Simulation summary

Formula & Symmetry & Case & Functional & Atomic volume [Å3/atom] & experimental value \\
\hline
MgZn$_4$Al$_2$ & C2/m & - & PBEsol & 16.0 & - \\
In$_3$N$_2$ & R$\bar{3}$m & - & vdW-DF3-opt1 & 15.3 & - \\
HfZrTi$_2$Ge$_2$Si$_6$ & C2 & - & PET-MAD-S 1.6 (machine-learned potential) & 15.6 & - \\
scheelite-type YVO4 & I41/a & - & PBE0-1/3+SOC & 11.6 & YVO4 (I41/amd): volume 13.28 Å³/atom (diffraction) \\
TaTiN$_2$ & P321 & - & SG4 & 10.7 & - \\
LaYGaIn & F-43m & - & PET-OMAD-S (machine-learned potential) & 25.7 & - \\
Mg2AlIn3Se8 & R-3m & - & PET-OMAD-S (machine-learned potential) & 24.8 & - \\
Ga$_4$AsP$_2$Sb & I$\bar{4}$ & - & HSE06 & 22.9 & - \\
3R-tungsten disulphide & R3m & +2.4% [11$\bar{2}$0] uniaxial strain & rev-vdW-DF2 & 18.2 & unstrained WS2 (R3m): volume 17.74 Å³/atom (diffraction) \\
enargite Cu$_3$AsS$_4$ & - & (100) in-plane biaxial strain of +0.5% & HSE12s & 18.7 & unstrained Cu3AsS4 (Pmn21): volume 18.37 Å³/atom (diffraction) \\
PtTeSe & P3m1 & - & r2SCAN & 23.8 & - \\
HfZr4 & Immm & -2% biaxial strain in the (010) plane & r2SCAN+SOC & 22.3 & - \\